bilayer Ruddlesden–Popper La3Ni2O7 (Cmcm): calculated and measured properties

Volume. In the lab it is 12.56 Å³/atom (diffraction). Calculations give 12.95 Å³/atom with PBE+U, 12.56 Å³/atom with r2SCAN, 12.67 Å³/atom with r2SCAN+U and 12.58 Å³/atom with HSE06.

Plasma energy. Measurements give 0.478 eV (in the basal plane, 150 K, ab-plane reflectivity). Calculations give 1.87 eV with r2SCAN+U.

Bulk modulus. In the lab it is 143.6 GPa (bilayer Ruddlesden-Popper (2222), single crystal, high-pressure single-crystal XRD). Calculations give 155 GPa with r2SCAN and 156 GPa with r2SCAN+U.